CsKAgSb (Ama2) by PET-OMat-S+D3(BJ) (machine-learned potential) -> compression modulus 17 GPa
ordered ZnS0.25Se0.5Te0.25 (R3m) by TASK -> directional harmonic mean hole mass ⟨1/mh*⟩⁻¹ 0.342 m_e
CdAlSbSe (R3m) by DFT-HSE06 -> minimum optical phonon frequency ω_min at the Γ point (imaginary modes negative) 46.04 1/cm
In2Ga3As3Bi2 (R3m) by DFT-r2SCAN -> V/N 28.7 Å³ per atom
Li3SO4F (P-43m) by HSE03+SOC -> calculated E_gap 8.12 eV
B3As2Sb (I-4m2), under biaxial strain of +1% in the (001) plane by PBEsol on HSE06 bands + SOC -> isotropic average of the electron mobility at room temperature 1434 cm² V⁻¹ s⁻¹, average electron mobility in the strained plane at room temperature 2022 cm² V⁻¹ s⁻¹, electron drift mobility at room temperature, perpendicular to the strain plane 256.8 cm² V⁻¹ s⁻¹, Tr(μh)/3 at room temperature 2357 cm² V⁻¹ s⁻¹, mean mobility of holes parallel to the strained plane at room temperature 2322 cm² V⁻¹ s⁻¹, hole mobility μh normal to the plane of strain at room temperature 2428 cm² V⁻¹ s⁻¹
CdCN2 (R-3m) by DFT-r2SCAN -> V/N 13.3 Å³ per atom [expt.: volume = 13.10 Å³/atom (diffraction)]
MgMnNi4Au2N2 (I4/mmm), -1% biaxial strain in the (100) plane by HSE03 (remark: not the ground state) -> net spin moment 0.56 μB per atom
Nb2As (I4/mmm) by HISS (remark: without LO-TO splitting) -> highest phonon wavenumber at q = 0 (without LO–TO splitting) 324 1/cm
PbNb2O6 (C2/m), under biaxial strain of +3% in the (001) plane by AM05 -> minimum optical phonon frequency ω_min at the Γ point (imaginary modes negative) 58.72 1/cm
Sr2RuAlO6 (Fm-3m), +1.5% biaxial (001) strain at constant perpendicular cell length by DFT-HSE06 (remark: not the ground state) -> ⟨dNN⟩ 2.090 angstrom, minimum first-shell coordination distance d_min of Al 1.902 angstrom, distance from Al to its farthest first-shell neighbor 1.946 angstrom
ordered Ga0.25Al0.75As0.75Sb0.25 (R3m) by GFN1-xTB (tight binding) (remark: without LO-TO splitting) -> highest phonon wavenumber at q = 0 (without LO–TO splitting) 345 1/cm
LaCo2GeP (I4mm) by r2SCAN+rVV10 -> ΔEf -0.80 eV atom⁻¹
Ti3N (P6322) by r2SCAN+SOC -> ΔEf -1.09 eV atom⁻¹
HfAu2Cu (P4/mmm), lattice parameters set to TaAu2Cu values by AM05 (remark: doubtful) -> mean Fermi speed 6.432 10⁵ m/s
MnRu2As (Fm-3m) by DFT-r2SCAN -> mean density of states in a window of roughly ±0.2 eV centred on EF 0.576 states/eV per atom, mean Fermi speed 3.382 10⁵ m/s, spin polarization P close to the Fermi level 91.63 %, largest local spin magnetic moment μ_spin 3.658 μB
Ca2PF (Pmmn) by rVV10 -> calculated E_gap 1.13 eV
B-Ta2O5, under biaxial strain of -1.5% in the (001) plane by DFT-HSE06 -> calculated minimum vertical band gap 5.050 eV [expt.: unstrained Ta2O5 (Amm2): band gap = 4.0 eV (powder, diffuse reflectance)]
Ba2MgCl6 (P-62m) by DFT (LDA) -> directional harmonic mean hole mass ⟨1/mh*⟩⁻¹ 1.259 m_e
Ag2Ge4Sb5As (Cm) by DFT-r2SCAN -> ΔEf 0.10 eV atom⁻¹
ordered Hg0.375Cd0.625S0.625Se0.375 (P3m1) by DFT-PBEsol (remark: without LO-TO splitting) -> highest phonon wavenumber at q = 0 (without LO–TO splitting) 284 1/cm
Ba2HFI2 (P-4m2), +1.6% uniaxial strain along [110], other dimensions held by DFT-PBEsol -> calculated E_gap 3.46 eV
Ba2P (Fm-3m) by rev-vdW-DF2 -> mean density of states in a window of roughly ±0.2 eV centred on EF 0.767 states/eV per atom, mean Fermi speed 3.446 10⁵ m/s, Voigt–Reuss–Hill shear modulus 11.43 GPa, E_VRH 30.67 GPa, c11 62.76 GPa, c12 17.03 GPa
chalcopyrite MgSiN2 (I-42d) by DFT-r2SCAN (remark: without LO-TO splitting) -> highest phonon wavenumber at q = 0 (without LO–TO splitting) 887 1/cm [expt.: MgSiN2 (wurtzite-derived orthorhombic, Pna21): highest zone-centre phonon = 1026 cm⁻¹ (powder, Raman)]